First-principles data

r²SCAN predicts that RbBi4Cu3W8O32 [P-1, no. 2] has a compression modulus of 75 GPa. r²SCAN predicts that HfZr3N4 [Cmmm, no. 65] has a compression modulus of 267 GPa. r²SCAN gives Mn3Ga [I4/mmm, no. 139] a compression modulus of 76 GPa. r²SCAN gives Zr4Ta2C5 [R-3m, no. 166] a compression modulus of 239 GPa. r2SCAN+rVV10 predicts that InNb2S4 [Imm2] has a compression modulus of 50 GPa. r2SCAN+rVV10 gives YAg4Cd8 [I4/mmm, no. 139] a compression modulus of 82 GPa. r²SCAN gives K2NiF4-type Ba2PbO4 a compression modulus of 97 GPa. r2SCAN+rVV10 gives AgZnGaS3 [I-42d, no. 122] a compression modulus of 76 GPa. r²SCAN predicts that Co4Al3Ge [R-3m, no. 166] has a compression modulus of 188 GPa. r²SCAN predicts that Sr2Ag5In3 [Ibam] has a compression modulus of 52 GPa. Measurements on LaPtGe (I41md) find a bulk modulus of 144 GPa (tetragonal, non-centrosymmetric ordered alpha-ThSi2 type, 300 K, high-pressure synchrotron powder XRD). GGA-PBEsol predicts that LaPtGe [I41md, no. 109] has a compression modulus of 111 GPa. LDA predicts that Y4HfN5 [Immm, no. 71] has a compression modulus of 204 GPa.